DFT results

1. Pb2TeS (R-3m, no. 166), +3% equibiaxial strain in (0001): DFT-LDA theoretical minimum vertical band gap 0.567 eV
2. thiogallate-type cadmium thioaluminate: revPBE theoretical minimum vertical band gap 2.761 eV [measured: band gap = 3.82 eV (single crystal, 295 K, transmittance and reflectance)]
3. KMgSb (P4/nmm, no. 129), -1% equibiaxial strain in (001): HSE06@PBE theoretical minimum vertical band gap 1.864 eV
4. Ga5InN6 (P3m1, no. 156): DFT (PBE) theoretical minimum vertical band gap 0.706 eV